{"compound": "Ru₃Pd₃Al₅Ge (ruthenium palladium aluminum germanide)", "space_group": "Cmm2", "method": "r2SCAN", "average volume per atom [Å^3/atom]": 13.7}
{"compound": "15R-SiC", "space_group": "R3m", "system": "-1.6% uniaxial strain along [1-100]", "method": "GFN1-xTB (tight binding)", "average volume per atom [Å^3/atom]": 11.2, "measured": "unstrained SiC (P3m1): volume = 10.34 Å³/atom (diffraction)"}
{"compound": "intermetallic Nb₂PtAg₃", "space_group": "Pmm2", "method": "r2SCAN", "average DOS within approximately ±0.2 eV of the Fermi level [states/eV per atom]": 0.444}
{"compound": "CsScH₂P₂O₈", "space_group": "P2₁/c", "system": "+4.5% uniaxial deformation along [100]", "method": "r2SCAN", "average volume per atom [Å^3/atom]": 13.2, "measured": "unstrained CsScH2P2O8 (P21/c): volume = 12.88 Å³/atom (295 K, diffraction)"}
{"compound": "C9H9ClO3", "space_group": "P21", "system": "at 2 GPa", "method": "MACE-MPA-0+D3(BJ) (machine-learned potential)", "remark": "doubtful: it relaxed to a cell whose proportions differ from the given one's by over 8%; without LO-TO splitting", "top zone-centre optical mode [cm-1]": 3162}
{"compound": "Fe3Pt", "space_group": "Pm-3n", "system": "spins parallel", "method": "BEEF-vdW", "average volume per atom [Å^3/atom]": 13.4, "measured": "Fe3Pt (Pm-3m): volume = 14.49 Å³/atom (diffraction)"}
{"compound": "HfZr2Pt4Bi4", "space_group": "I-42m", "system": "+3.38% shear strain between [100] and [001]", "method": "HSE06", "strain energy Es [meV atom⁻¹]": 4.451, "τ [GPa]": 1.733}
{"compound": "Cd₆Si₂NF", "space_group": "Fm-3m", "system": "using the Ca₆Si₂NF cell parameters", "method": "HSE06", "calculated Eg [eV]": 0.00}
{"compound": "Pb₂Zn₅S₇ (lead zinc sulfide)", "space_group": "R3m", "method": "PET-OMAD-S (machine-learned potential)", "frequency of the lowest Γ-point optical mode (negative values denote imaginary frequencies) [cm-1]": -50.98}
{"compound": "SiO₂", "space_group": "Ama2", "system": "at a pressure of 12 GPa", "method": "PBEsol", "harmonic mean of the directional hole effective masses [m_0]": 2.915}
{"compound": "Zr4SnS10", "space_group": "C2/m", "method": "PET-OMAD-S+D3(BJ) (machine-learned potential)", "remark": "without LO-TO splitting", "top zone-centre optical mode [cm-1]": 341}
{"compound": "Ti3VCrN5", "space_group": "R3m", "system": "+2% biaxial strain in the (0001) plane", "method": "r2SCAN", "remark": "doubtful", "strain energy Es [meV atom⁻¹]": 12.59, "mean in-plane stress (negative in compression) [GPa]": 10.61}
{"compound": "Gd₂CN₂O₂", "space_group": "P-3m1", "system": "+0.75% equibiaxial strain in (0001)", "method": "HSE06", "effective mass of electrons [m_0]": 0.72}
{"compound": "C₂₀H₁₄P₂O₂", "space_group": "P-1", "method": "rVV10", "ΔHf [eV per atom]": -0.13}
{"compound": "fct FePt", "method": "LDA", "average volume per atom [Å^3/atom]": 13.0, "measured": "volume = 13.80 Å³/atom (diffraction)"}
{"compound": "BiSb₃As₄Se₄", "space_group": "Cm", "method": "optB88-vdW", "remark": "doubtful: it includes the strain energy of another functional's geometry", "ΔHf [eV per atom]": -0.10}
{"compound": "intermetallic Hf₂VRu", "space_group": "P4/mmm", "method": "WC", "remark": "not the ground state", "magnetic moment per atom [μ_B/atom]": 0.45}
{"compound": "CeNI", "system": "sheet", "method": "r2SCAN", "average in-plane Young's modulus Y2D [N/m]": 116.2}
{"compound": "ZrNbCoSi₂ (zirconium niobium cobalt silicide)", "space_group": "I-4m2", "method": "PBEsol", "magnetic moment per atom [μ_B/atom]": 0.31}
{"compound": "Mn₂AlGaN (manganese aluminum gallium nitride)", "space_group": "P4/mmm", "system": "using the Mn₂RuGaN cell parameters", "method": "HSE06", "calculated Eg [eV]": 0.00}
{"compound": "ZnAl2O4 spinel", "space_group": "Fd-3m", "method": "WC", "calculated Eg^dir [eV]": 3.980}
{"compound": "Rh2CoAl3", "space_group": "P4/mmm", "method": "r2SCAN", "ρ [g/cm³]": 7.584, "mean nearest-neighbour distance [Å]": 2.522, "lattice parameter a [Å]": 2.943, "c-axis lattice parameter [Å]": 8.738, "average distance from the Rh site to its 14 nearest neighbors [Å]": 2.729}
{"compound": "intermetallic Mg₆AgGa₂", "space_group": "P-62m", "method": "SevenNet-l3i5 (machine-learned potential)", "B0 [GPa]": 46}
{"compound": "Hf₄BP₃", "space_group": "Pm-3m", "system": "at a pressure of 3 GPa", "method": "PBEsol", "average volume per atom [Å^3/atom]": 16.3}
{"compound": "ScHf₃C₂Te₂", "space_group": "P-6m2", "method": "LDA", "remark": "doubtful: it includes the strain energy of another functional's geometry", "ΔHf [eV per atom]": -0.95}
{"compound": "C3BrN", "space_group": "P21/m", "system": "at 3 GPa", "method": "LDA", "harmonic mean of the directional hole effective masses [m_0]": 1.233}
{"compound": "BN", "space_group": "Fmm2", "system": "[100], [010] shear strain component = +4.5%", "method": "r²SCAN+rVV10", "effective mass of electrons [m_0]": 0.45}
{"compound": "YLuIn2Al4", "space_group": "P4/mmm", "method": "r2SCAN", "frequency of the lowest Γ-point optical mode (negative values denote imaginary frequencies) [cm-1]": 84.12}
{"compound": "intermetallic MgPd₆In", "space_group": "P4/mmm", "method": "PBEsol", "remark": "without LO-TO splitting", "top zone-centre optical mode [cm-1]": 267}
{"compound": "intermetallic LaAu₂Li₂", "space_group": "I4/mmm", "method": "MACE-MPA-0 (machine-learned potential)", "ΔHf [eV per atom]": -0.64}
{"compound": "CaMn₃SiGe₃O₁₂", "space_group": "R-3", "method": "PBE0", "remark": "not the ground state", "highest spin moment of any atom [μ_B]": 4.596}
{"compound": "Ti3Co5Al4", "space_group": "Pmm2", "system": "+3% biaxial strain in the (010) plane", "method": "r2SCAN", "remark": "doubtful", "calculated Eg [eV]": 0.00}